Q: What does r2SCAN+rVV10 give for SnK$_4$GeSe$_2$Te$_2$ (No. 6)?
A: The energy of formation is -0.9 eV/atom.

Q: What does TASK give for PbGeSTe (No. 8)?
A: The hole mass (harmonic mean over directions) is 0.148 m_e.

Task: estimate the PET-OMat-S (machine-learned potential) result for LaPt4Al3 (R-3m) (+1.5% biaxial strain in the (11-20) plane).
Answer: energy relative to the unstrained cell 4.618 meV/atom and mean in-plane stress, positive in tension 2.654 GPa

Q: What does PBEsol give for NiCo$_2$Ge$_2$ (No. 160)?
A: The density of states within about 0.2 eV of the Fermi level is 0.500 states/eV per atom.

Q: What does HSE06 give for strontium peroxide (SrO$_2$) (No. 63) (under uniaxial strain of -3% in the [100] direction)?
A: The calculated smallest direct gap is 4.820 eV.

Q: What does BLYP give for Co2NiIn3 (P4/mmm)?
A: The density of states within about 0.4 eV of the Fermi level is 0.720 states/eV per atom, the spin polarisation near the Fermi level is -14.34 % and the largest spin moment on one atom is 0.615 μB.

Task: estimate the PET-MAD-S 1.6 (machine-learned potential) result for Y3Sc2In2N7 (R-3m).
Answer: elastic constant C44 90.17 GPa, Poisson's ratio (Hill average) 0.243, longitudinal speed of sound in a polycrystal 7.063 km/s, transverse speed of sound in a polycrystal 4.116 km/s and elastic Debye temperature 576.9 K

Task: estimate the HSE06 result for ZnIn3AsSe4 (P1).
Answer: calculated band gap 1.7 eV

Task: estimate the HSE06 result for Au$_2$BaSiSe$_4$ (No. 23).
Answer: hole mass (harmonic mean over directions) 0.457 m_e

Q: What does MACE-MPA-0 (machine-learned potential) give for AlTiHf$_2$ (No. 123)?
A: The energy of formation is -0.2 eV/atom.

Task: estimate the SevenNet-l3i5 (machine-learned potential) result for Li3ReO4 (I-42m) (at 10 GPa).
Answer: volume 10 Å³/atom

Q: What does MACE-MPA-0 (machine-learned potential) give for In$_3$AlMg$_2$O$_8$ (No. 166)?
A: The elastic constant C44 is 60.42 GPa, the Poisson's ratio (Hill average) is 0.301, the longitudinal speed of sound in a polycrystal is 6.536 km/s, the transverse speed of sound in a polycrystal is 3.487 km/s and the elastic Debye temperature is 502.2 K.

Q: What does rVV10 give for Pt$_2$Te$_2$Cl$_3$F (No. 1) (remark: doubtful)?
A: The hole mass (harmonic mean over directions) is 1.117 m_e.

Task: estimate the LDA result for Zn$_2$Pd (No. 164).
Answer: density of states within about 0.2 eV of the Fermi level 0.336 states/eV per atom and mean Fermi velocity 8.678 10⁵ m/s

Task: estimate the r²SCAN result for Ga$_2$ZrLuLa (No. 119) (under 2 GPa).
Answer: change in volume -2.695 %

Experiment gives NiCa2N2 (I4/mmm) a volume of 15.56 Å³/atom (297 K, diffraction).
Task: estimate the PBEsol result for NiCa$_2$N$_2$ (No. 12).
Answer: volume 15 Å³/atom

Q: What does HSE06 give for KAsF6 (R-3) (+3% uniaxial strain along [0001])?
A: The calculated band gap is 8.1 eV.

Q: What does PBEsol give for PtLa$_2$S (No. 166)?
A: The volume is 26 Å³/atom.

Q: What does r²SCAN give for Ga4Al3NAs6 (R3m)?
A: The volume is 21 Å³/atom.

Task: estimate the PBEsol result for TiCs$_2$I$_2$Br$_4$ (No. 139).
Answer: hole mass (harmonic mean over directions) 0.927 m_e, shear modulus (Hill average) 6.01 GPa, Young's modulus (Hill average) 15.28 GPa, elastic constant C11 20.69 GPa, elastic constant C12 5.37 GPa and elastic constant C13 8.35 GPa

Q: What does PET-MAD-S 1.6 (machine-learned potential) give for MgPtZn (Amm2) (remark: without LO-TO splitting)?
A: The top optical phonon is 316 cm-1.

Task: estimate the PBEsol result for PbCdTeO$_6$ (No. 149) (at the lattice parameters of CdSnTeO$_6$) (remark: without LO-TO splitting).
Answer: top optical phonon 668 cm-1

Q: What does LDA give for SrCoSi6 (P4/mmm) (on the lattice of SrCoAl6) (remark: doubtful: a control may not isolate what it is meant to, or may not be quite as described)?
A: The density of states within about 0.2 eV of the Fermi level is 0.344 states/eV per atom.

Q: What does PBEsol give for Ni$_4$Pt$_2$CoFe (No. 21)?
A: The energy of formation is -0.1 eV/atom.

Task: estimate the r²SCAN result for Ga$_2$PSb (No. 160) (-1.2% equibiaxial strain in (0001)).
Answer: volume 24 Å³/atom

Task: estimate the MACE-MPA-0 (machine-learned potential) result for Nb4B2SnO (P-6m2) (remark: without LO-TO splitting).
Answer: top optical phonon 452 cm-1

Q: What does LDA give for SnGe$_7$As$_8$Se$_8$ (No. 3)?
A: The energy of mixing from GeAsSe and SnAsSe in the Pnna structure is 3.085 meV/atom.

Task: estimate the HSE06 result for ZnRuTi$_2$ (No. 123).
Answer: bulk modulus 172 GPa

Q: What does r2SCAN+D3(BJ) give for ordered Ba0.5Ca0.5Sr2InO (I4/mmm)?
A: The volume is 28 Å³/atom.

Q: What does r²SCAN give for W$_2$Hf$_2$N$_3$ (No. 44)?
A: The lattice constant a is 4.370 Å, the lattice constant b is 4.409 Å, the lattice constant c is 8.689 Å, the density is 15.21 g/cm³ and the mean distance to the nearest neighbour is 2.170 Å.

Task: estimate the SCAN+rVV10 result for PtSnHf$_2$Se$_8$ (No. 10) (under uniaxial strain of +1.2% in the [100] direction).
Answer: density of states within about 0.4 eV of the Fermi level 0.219 states/eV per atom

Task: estimate the GW (G0W0 from HSE06) result for TaCa$_2$RbO$_5$ (No. 71).
Answer: calculated smallest direct gap 5.777 eV